Calculations on a substitutional cadmium impurity at the lithium site in hexagonal AgLi2P (P63/mmc) (Cd doping level: 25%) with SCAN yield a density of states within about 0.4 eV of the Fermi energy of 0.191 states/eV per atom.
Calculations on monoclinic Bi2Na2S3Te (Cm) with PET-MAD-S 1.6 (machine-learned potential) yield a lowest optical phonon frequency at Γ (imaginary shown as negative) of 42.41 cm^-1.
Calculations on a neutral Al vacancy (site 1 of 4) in InAl4P3As2 (R3m) (40-atom cell) with revTPSS (remark: doubtful: the moment doesn't fit the electron count, so bands are partly filled on this k-mesh) yield a M_tot per cell of 1.222 μB and a largest atomic spin magnetic moment of 0.138 μB.
Calculations on orthorhombic ZnGeAsP (I212121) with SCAN (remark: doubtful: it includes the strain energy of another functional's geometry) yield an enthalpy of mixing ΔH_mix from the I-42d end members ZnGeAs2 and ZnGeP2 of 7.152 meV/atom.
Calculations on the (110) tetragonal TiHf3C2N2 surface (P4mm) (thickness t = 6.8 Å) with DFT (PBE) yield a surface energy of 1.5 J/m².
Calculations on orthorhombic Ni2Co2V4Si3Ge (Fmm2) with DFT (PBE) yield a net magnetization of 0.1 μB per atom.
Calculations on Cs4I3Br (Im-3m) with DFT (PBE) yield a theoretical band gap of 3.7 eV.
Calculations on orthorhombic Si2CGe (Pmc21) with r2SCAN+SOC yield a density of states within about 0.4 eV of the Fermi energy of 0.070 states/eV per atom.
With PET-OMAD-S (machine-learned potential), we obtain for the (010) monoclinic AlY3O6 surface (Cm) (thickness t = 3.5 Å) a surface energy of 0.9 J/m².
Calculations on trigonal Zn5CdO6 (P3m1) with DFT-LDA yield a theoretical band gap of 0.2 eV.
With DFT (PBE), we obtain for In substituting for Pb in matlockite (PbFCl) (P4/nmm) (under -1.5% of biaxial strain in the (001) plane, 25% In) (remark: doubtful) a M_tot per cell of 0.361 μB and a largest atomic spin magnetic moment of 0.087 μB.
With r2SCAN meta-GGA, we obtain for a neutral vacancy on the nitrogen sublattice (next to 4 Ga) in trigonal AlGa3N2P2 (P3m1) (relative to the pure elements, supercell of 32 atoms) (remark: doubtful: it includes the strain energy of another functional's geometry) a defect formation energy of 2.2 eV.
Calculations on the (100) tetragonal NiRhAs surface (P4/nmm) (thickness t = 8.9 Å) with r2SCAN meta-GGA yield a density of states within about 0.2 eV of the Fermi energy of 0.501 states/eV per atom.
With PET-MAD-S 1.6 (machine-learned potential), we obtain for hexagonal Rh3Hf3Si2Ge (P-6) a Hill-averaged shear modulus G_H of 88.97 GPa, a Young's modulus (Voigt–Reuss–Hill average) of 228.1 GPa, a frequency of the highest optical mode at Γ in the computed cell of 365.6 cm^-1, a Poisson's ratio (Voigt–Reuss–Hill average) of 0.282, an isotropic aggregate V_P of 5.067 km s⁻¹ and a speed of sound (shear waves, polycrystal) of 2.793 km s⁻¹.
Calculations on a neutral vacancy on the silver sublattice (site 2 of 2) in rhombohedral Ag2GeWSe6 (R3) (relative to the pure elements, supercell of 30 atoms) with rev-vdW-DF2 (remark: doubtful: it includes the strain energy of another functional's geometry) yield a defect formation energy of 0.3 eV.
With r2SCAN meta-GGA, we obtain for a neutral aluminum-on-arsenic antisite defect (site 1 of 4) in monoclinic ordered AlAs0.875Sb0.125 (C2) (32-atom supercell) (remark: doubtful: the moment doesn't fit the electron count, so bands are partly filled on this k-mesh) a M_tot per cell of 0.666 μB and a largest atomic spin magnetic moment of 0.057 μB.
With DFT (PBEsol), we obtain for NaLiFe2As2 (P4mm) a density of states within about 0.4 eV of the Fermi energy of 0.618 states/eV per atom.
With DFT (PBEsol), we obtain for Zn substituting for Fe (site 3 of 4) in Fe5Ni3 (C222) (under +2% of biaxial strain in the (001) plane ({110} on the underlying cubic axes), 20% Zn) a lattice parameter along the a axis of 5.027 angstrom, a b-axis lattice constant of 7.319 angstrom, a cell length c of 4.956 angstrom, a mean dopant-site bond length (CN = 12) of 2.527 angstrom and a volume change per atom of 1.669 %.
With DFT (PBEsol), we obtain for wurtzite GaP an average volume per atom of 21 Å3/atom. Experimentally, GaP (F-43m) has a volume of 20.24 Å³/atom (diffraction).
Calculations on a (001) film of ZrGeO4 (about 11 Å thick, with Se for the outermost O) with DFT (PBE) yield a theoretical band gap of 0.3 eV.
Calculations on a neutral C interstitial in NiAl2 (I4/mmm) (27-atom cell, Ni-rich) with DFT (PBE) (remark: doubtful: it includes the strain energy of another functional's geometry) yield a defect formation energy of 3.6 eV.
With vdW-DF-cx, we obtain for tetragonal NiCo2Fe (P4/mmm) a theoretical band gap of 0.0 eV.
Calculations on the (010) orthorhombic HfO2 surface (P21212) (thickness t = 10.3 Å) with PET-MAD-S 1.6 (machine-learned potential) yield a surface energy of 3.0 J/m².
Calculations on the (100) surface of TiGeO4 (Cmmm) (12.8 Å film) with B3LYP yield an ionisation energy of 9.0 eV.
Calculations on the (110) CsCl-type InRh surface (Pm-3m) (thickness t = 11.3 Å) with DFT (PBEsol) yield a work function Φ of 4.7 eV.
Calculations on a two-dimensional structure of orthorhombic WCu2P2Cl2 (Fmm2) (1L) with PBE0 yield a theoretical direct gap E_g,dir of 2.280 eV.
Calculations on Ag substituting for Pt in HfPtSi (Pnma) (25% Ag) with r2SCAN meta-GGA yield a theoretical energy of the lowest unoccupied state relative to the highest occupied state of 0.000 eV.
With LAK, we obtain for orthorhombic In3PAsSb (Imm2) a theoretical band gap of 0.5 eV.
With HSE06@PBE, we obtain for tetragonal K2Se (I4/mmm) (+1.5% biaxial strain in the (001) plane) a theoretical widest gap in the density of states around E_F of 2.955 eV and a theoretical energy of the lowest unoccupied state relative to the highest occupied state of 2.955 eV.
With PBE+D3(BJ), we obtain for a two-dimensional structure of monoclinic ordered SnS1.5Se0.5 (C2/m) (1L) (remark: doubtful) an ionisation energy of 6.4 eV.
Calculations on a slab cut parallel to the (010) plane of PbIn (around 10 Å thick, {110} surface in the parent cubic setting, substitutional Mg on the outermost In sites) with DFT (PBEsol) (remark: doubtful) yield a density of states within about 0.2 eV of the Fermi energy of 0.525 states/eV per atom.
Calculations on a neutral zirconium-on-molybdenum antisite defect in hexagonal MoZrSe4 (P-6m2) (24-atom supercell) with GFN1-xTB (tight binding) (remark: doubtful: it relaxed to a cell whose proportions differ from the given one's by over 8%) yield a density of states within about 0.4 eV of the Fermi energy of 0.606 states/eV per atom.